At the PET-MAD-S 1.6+D3(BJ) (machine-learned potential) level, a sheet of BiSbSTe2 in R3m (3 layers) shows a cleavage energy of 0.39 J/m^2.
At the PET-OMat-S (machine-learned potential) level, the KScSTe (11-20) surface in R3m (d_slab = 4.1 Å) shows a specific surface energy of 0.20 J/m^2.
In the lab, undoped Mo0.5W0.5S2 (alloy, P63/mmc) shows a band gap of 1.4 eV (photoluminescence at ambient conditions). At the HSE06@PBE level, the W_Mo⁰ defect in ordered Mo0.5W0.5S2 in P-6m2 (24-atom supercell at +1.6% (0001) epitaxial strain) (remark: doubtful: the step to a band edge, which was taken from another method's bands, may not hold here) shows a calculated maximum bandgap in the neighbourhood of the Fermi energy of 1.268 eV and a calculated E_gap (HOMO-LUMO) of 1.268 eV.
At the PW91 level, the InGaAlSb3 (11-20) surface in P3m1 (d_slab = 8.9 Å) shows an electron affinity of 3.97 eV.
At the LAK level, the Al2InGa3Sb6 (010) surface in Cm (d_slab = 19.7 Å) (remark: doubtful: it includes the strain energy of another functional's geometry) shows a specific surface energy of 0.60 J/m^2.
At the DFT (LDA) level, the (11-20) surface of ScCu2AlO4 in P-3m1 (7.5 Å film) shows an electron affinity of 2.78 eV.
At the DFT-PBEsol level, the (010) surface of ZnCd2Hg3S3Te3 in Cm (19.5 Å film) shows an ionization energy of 5.18 eV.
At the vdW-DF-cx level, MoSeTe in P-3m1 shows a mean atomic volume of 23.0 A^3/atom.
At the r2SCAN+rVV10 level, the cubic potassium hexabromoplatinate (111) surface (d_slab = 6.1 Å) (remark: doubtful: it includes the strain energy of another functional's geometry) shows a specific surface energy of 0.14 J/m^2.
According to MACE-MPA-0+D3(BJ) (machine-learned potential), Zn2GaAlIn2O8 in C2/m has a bulk modulus K of 164 GPa.
At the HSE06@PBE level, a sheet of Hf2ZrS6 in C2/m (1 layer) shows a calculated minimum direct band gap of 2.278 eV.
At the DFT-PBEsol level, ordered Zn0.25Cd0.75Te in P-43m shows a mean atomic volume of 32.6 A^3/atom.
According to DFT-PBE, the V_O⁰ defect (4-fold site) in ordered Sn0.5Si0.5O2 in Cmmm (24-atom supercell, referenced to the pure elements) has a formation energy E_f of 2.92 eV.
According to DFT-PBEsol, the Zn_Al defect (next to 10 Al and 2 Nb) in NbAl5 in C2/c (1/30 substitution) has a density of states within about 0.4 eV of the Fermi energy of 0.331 states/eV per atom.
According to PET-OMAD-S (machine-learned potential), V3GeN in Cmcm has a mean atomic volume of 11.5 A^3/atom.
According to DFT-PBE, the V_N⁰ defect (site 2 of 4) in Zn2GeSiN4 in Pc (32 atoms/cell) has a mean outward NN displacement Δr around the defect of -0.038 Å and a maximum change in position of a host atom of 0.168 Å.
According to DFT-PBEsol, Co3Ir in Pm-3m has a bulk modulus K of 227 GPa.
According to DFT (LDA), the ordered Zr0.5Ti0.5C (010) surface in Pmmn (d_slab = 9.6 Å) has an electron work function of 4.13 eV.
At the DFT-r2SCAN level, lithium tellurate (Li2TeO4) in Cmcm shows a ΔEf of -1.57 eV per atom.
At the DFT (LDA) level, the (010) surface of Si2CGe in Cm (6.8 Å film) shows an ionization energy of 5.20 eV.
At the DFT-PBEsol level, the O_i⁰ defect in Ge2ZrTiO8 in C222 (36 atoms/cell) shows a maximum change in position of a host atom of 0.247 Å.
According to DFT (LDA), a sheet of GeSe has an electron affinity of 3.57 eV.
Measurements on BN (P-6m2) find an optical gap of 6.04 eV (deep-UV cryogenic micro-photoluminescence of the exciton). According to r2SCAN+rVV10, boron nitride (BN) in P-6m2 has a calculated electronic band gap of 4.89 eV.
According to SCAN, an ultrathin sheet of MgSnGe2O4 (remark: doubtful) has an electron affinity of 2.67 eV.